Computed values

Task: estimate the r²SCAN result for sodium lead bromide (Na₂PbBr₄) (space group Cmmm, no. 65).
Answer: density 4.301 g/cm³, ⟨dNN⟩ 3.022 Å, a 8.414 Å, b-axis lattice constant 12.16 Å, length of lattice vector c 4.323 Å and mean distance between the lead site and the 6 closest atoms 3.029 Å

Q: What does r²SCAN give for ZrPdCu (space group I4mm)?
A: The density is 8.870 g/cm³, the ⟨dNN⟩ is 2.781 Å, the a is 3.416 Å, the length of lattice vector c is 8.379 Å and the mean distance between the zirconium site and the 10 closest atoms is 2.793 Å.

Task: estimate the r²SCAN result for ordered In₀.₂₅Ga₀.₅Al₀.₂₅Sb (space group Pmm2, no. 25).
Answer: density 5.228 g/cm³, ⟨dNN⟩ 2.689 Å, a 4.416 Å, b-axis lattice constant 4.420 Å, length of lattice vector c 12.50 Å and mean distance between the antimony site and the 4 closest atoms 2.707 Å

Task: estimate the PBEsol result for calcium molybdenum sulfide (CaMoS₄) (space group I4₁/a, no. 88).
Answer: density 3.164 g/cm³, ⟨dNN⟩ 2.311 Å, a 6.110 Å, length of lattice vector c 14.86 Å and average distance from the S site to its first coordination shell 2.191 Å

Task: estimate the PBEsol result for In₄N₃P (space group P3m1, no. 156).
Answer: density 6.273 g/cm³, ⟨dNN⟩ 2.203 Å, a 3.659 Å, length of lattice vector c 12.15 Å and average distance from the In site to its first coordination shell 2.193 Å

Task: estimate the r²SCAN result for niobium vanadium boride (Nb₂VB₄) (space group Immm, no. 71).
Answer: density 6.709 g/cm³, ⟨dNN⟩ 2.012 Å, a 3.090 Å, b-axis lattice constant 3.229 Å, length of lattice vector c 13.89 Å and mean distance between the niobium site and the 7 closest atoms 2.394 Å

Task: estimate the r²SCAN result for CuAuMnGeSe₄ (space group I-4, no. 82).
Answer: density 6.175 g/cm³, ⟨dNN⟩ 2.443 Å, a 5.779 Å, length of lattice vector c 11.34 Å, average distance from Cu to its 4 nearest neighbors 2.396 Å and average distance from Au to its 4 nearest neighbors 2.590 Å

Task: estimate the r²SCAN result for CuVN2 (space group R-3m).
Answer: density 6.495 g/cm³, ⟨dNN⟩ 2.045 Å, a 2.888 Å, length of lattice vector c 15.13 Å and mean distance between the copper site and the 6 closest atoms 2.194 Å

Q: What does r²SCAN give for Ni2In-type calcium difluoride?
A: The density is 3.599 g/cm³, the ⟨dNN⟩ is 2.363 Å, the a is 3.861 Å, the length of lattice vector c is 5.580 Å and the minimum pair distance r_min around Ca sites is 2.229 Å.
As measured, CaF2 (fluorite, Fm-3m) has a density of 3.2 g/cm³ (specific gravity).

Q: What does r²SCAN give for ordered Rb₀.₅Na₀.₅AgSeTe₂ (space group C2, no. 5)?
A: The density is 5.136 g/cm³, the ⟨dNN⟩ is 2.819 Å, the a is 6.890 Å, the b-axis lattice constant is 10.78 Å, the length of lattice vector c is 8.838 Å and the ∠(a, c) of the conventional cell is 102.0 deg.

Task: estimate the r²SCAN result for magnesium lithium tin selenide (MgLi₂SnSe₄) (space group I-4, no. 82).
Answer: density 3.799 g/cm³, ⟨dNN⟩ 2.550 Å, a 5.981 Å, length of lattice vector c 11.55 Å and average distance from Li to its 4 nearest neighbors 2.566 Å
In the lab, MgLi2SnSe4 (orthorhombic) shows a density of 3.867 g/cm³ (calculated from X-ray cell).

Q: What does r²SCAN give for indium gallium antimonide (InGaSb) (space group P6₃/mmc, no. 194)?
A: The density is 6.954 g/cm³, the ⟨dNN⟩ is 3.044 Å, the a is 5.147 Å, the length of lattice vector c is 6.377 Å, the average distance from In to its 11 nearest neighbors is 3.339 Å and the average distance from Ga to its 11 nearest neighbors is 3.229 Å.

Task: estimate the r²SCAN result for intermetallic AuIn (space group Pm-3m, no. 221).
Answer: density 12.54 g/cm³, ⟨dNN⟩ 2.993 Å, a 3.456 Å and mean distance between the gold site and the 8 closest atoms 2.993 Å

Task: estimate the r²SCAN result for iron manganese oxide (FeMnO₃) (space group R-3, no. 148).
Answer: density 5.367 g/cm³, ⟨dNN⟩ 1.932 Å, a 4.979 Å, length of lattice vector c 13.73 Å and mean distance between the iron site and the 6 closest atoms 2.065 Å
In the lab, FeMnO3 (bixbyite, Ia-3) shows a density of 4.945 g/cm³.

Q: What does r²SCAN give for CuAu-I-type MnNi?
A: The density is 7.871 g/cm³, the ⟨dNN⟩ is 2.542 Å, the a is 2.631 Å, the length of lattice vector c is 3.464 Å and the mean distance between the nickel site and the 12 closest atoms is 2.571 Å.
When it is measured, a = 2.61, c = 3.49 Å (diffraction).

Task: estimate the r²SCAN result for Pb₃BeN₂O (space group P4/mmm, no. 123).
Answer: density 9.390 g/cm³, ⟨dNN⟩ 2.083 Å, a 3.788 Å, length of lattice vector c 8.316 Å and average distance from the Pb site to its first coordination shell 2.644 Å

Q: What does r²SCAN give for intermetallic Au₄CuAl (space group Cmmm, no. 65)?
A: The density is 15.22 g/cm³, the ⟨dNN⟩ is 2.682 Å, the a is 4.127 Å, the b-axis lattice constant is 11.26 Å, the length of lattice vector c is 4.123 Å and the mean distance between the aluminum site and the 12 closest atoms is 2.763 Å.

Task: estimate the r²SCAN result for intermetallic Ca₂AgZn (space group P4/mmm, no. 123).
Answer: density 4.256 g/cm³, ⟨dNN⟩ 3.178 Å, a 5.203 Å, length of lattice vector c 3.651 Å and mean distance between the zinc site and the 8 closest atoms 3.178 Å

Q: What does PBEsol give for AgInGeTe4 (space group I-4)?
A: The density is 5.833 g/cm³, the ⟨dNN⟩ is 2.659 Å, the a is 6.299 Å, the length of lattice vector c is 11.56 Å and the average distance from Te to its 3 nearest neighbors is 2.720 Å.

Q: What does r²SCAN give for costibite cobalt sulfoantimonide?
A: The density is 6.918 g/cm³, the ⟨dNN⟩ is 2.350 Å, the a is 3.625 Å, the b-axis lattice constant is 4.844 Å, the length of lattice vector c is 5.817 Å and the mean distance between the antimony site and the 4 closest atoms is 2.496 Å.
When it is measured, the density is 6.89 g/cm³ (costibite, calculated from X-ray cell) and a = 3.608, b = 4.873, c = 5.852 Å (diffraction, on the paper's own axes).

Q: What does r²SCAN give for intermetallic Pt₆AuMn (space group Fm-3m, no. 225) (remark: not the ground state)?
A: The density is 19.10 g/cm³, the ⟨dNN⟩ is 2.796 Å, the a is 7.909 Å and the mean distance between the manganese site and the 12 closest atoms is 2.796 Å.

Q: What does r2SCAN+rVV10 give for vanadium tin platinum sulfide (V₂SnPtS₈) (space group P3m1, no. 156)?
A: The density is 4.780 g/cm³, the ⟨dNN⟩ is 2.425 Å, the a is 3.464 Å, the length of lattice vector c is 22.48 Å and the mean distance between the vanadium site and the 6 closest atoms is 2.406 Å.

Q: What does r²SCAN give for B2Ga4As3Sb3 (space group P3m1)?
A: The density is 5.432 g/cm³, the ⟨dNN⟩ is 2.388 Å, the a is 3.995 Å, the length of lattice vector c is 19.69 Å and the mean distance between the boron site and the 4 closest atoms is 2.357 Å.

Task: estimate the r2SCAN+rVV10 result for Sn2STe (space group R-3m) (at 2 GPa).
Answer: density 6.169 g/cm³, ⟨dNN⟩ 2.940 Å and average distance from the Sn site to its first coordination shell 2.958 Å